First-principles data

| crystal | symmetry | theory | result | lab value |
|---|---|---|---|---|
| B1 chromium mononitride | - | r2SCAN+D4 | second-order elastic constant C33 625 GPa; second-order elastic constant C44 162 GPa; second-order elastic constant C66 162 GPa | - |
| Li2In2GeSe6 | Cc, No. 9 | vdW-DF3-opt2 | a 12.757 Å; b lattice parameter 7.438 Å; cell parameter along the c axis 12.728 Å; angle between the a and c axes 110.28 ° | a = 12.723, b = 7.453, c = 12.67 Å (single crystal, 296 K, single-crystal diffraction, on the paper's own axes) |